We ran HSE06+D3(BJ) on the (11-20) surface of delafossite CuInO2 [R-3m] (6.7 Å film) and found that its electron affinity is 3.97 eV.
We ran DFT-LDA on a two-dimensional structure of Bi1 Sb1 Te3 (+3% in-plane biaxial strain) and found that its electron affinity is 5.05 eV.
When the Ge_Ga defect in Ga1 In1 O3 [No. 194] (1 in every 6 substituted) is calculated with DFT-LDA (remark: doubtful: it includes the strain energy of another functional's geometry), the substitution energy is 1.60 eV.
When a two-dimensional structure of Hf1 S1 Se1 [No. 8] (number of layers: 1) is calculated with r2SCAN+D3(BJ), the ionization energy is 6.25 eV.
We ran AM05 on the (10-10) surface plane of MgZn2-type YRe2 (film thickness 9.4 Å) (remark: doubtful: it includes the strain energy of another functional's geometry) and found that its surface energy is 2.42 J/m2.
When the Ga_Zn defect in zinc-blende ZnO (1 in every 16 substituted) is calculated with DFT (PBEsol) (remark: doubtful), the substitution energy is -0.57 eV.
We ran WC on a two-dimensional structure of 3R-MoSSe (2 monolayers) (remark: doubtful) and found that its electron affinity is 3.82 eV.
We ran WC on the (100) surface plane of As2 Fe1 Rb1 Zr1 [No. 119] (film thickness 8.4 Å) and found that its density of states within about 0.2 eV of the Fermi level is 0.547 states/eV per atom, its spin polarisation near the Fermi level is -74.00 % and its largest spin moment on one atom is 2.640 μB.
When ordered Hf0.25Zr0.5Ti0.25N [No. 160] is calculated with DFT (PBE), the density of states within about 0.4 eV of the Fermi level is 0.338 states/eV per atom.
When the (100) surface plane of indium sesquioxide [No. 12] (film thickness 11.6 Å) is calculated with DFT (PBEsol), the mean distance to the nearest neighbour is 2.089 Å, the distance between the film's outermost nuclei is 10.27 Å and the shortest distance between two atoms is 2.047 Å.
When the (010) surface plane of C2 Ta1 W1 [No. 12] (film thickness 4.7 Å) is calculated with DFT (PBE), the work function is 4.60 eV.
We ran DFT (PBE) on the neutral V_C defect in rock-salt tantalum(IV) carbide [No. 225] (carbon-rich, 32 atoms/cell) and found that its defect formation energy is 0.63 eV.
When the (11-20) surface of CuPt-ordered In2AsSb [R3m] (6.8 Å film) is calculated with HSE06 hybrid DFT, the calculated smallest direct gap is 1.098 eV. Experiment gives InAs0.50Sb0.50 (alloy, zinc blende, F-43m) a band gap of 0.11 eV (film, 5 K, magneto-infrared transmission).
When the neutral V_O defect (next to 3 Rh and 1 Zn) in ordered Mg0.5Zn0.5Rh2O4 [No. 216] (28-atom supercell) is calculated with HSE06@PBE, the calculated widest gap near the Fermi level is 2.377 eV and the calculated gap between filled and empty levels is 2.377 eV.
When the (100) surface of LaFeSi [P4/nmm] (8.1 Å film) is calculated with r2SCAN meta-GGA (remark: doubtful), the surface energy is 1.45 J/m2.
We ran PET-OMat-S (machine-learned potential) on antifluorite disodium telluride and found that its volume is 32.9 Å³/atom. When it is measured, the volume is 32.60 Å³/atom (diffraction).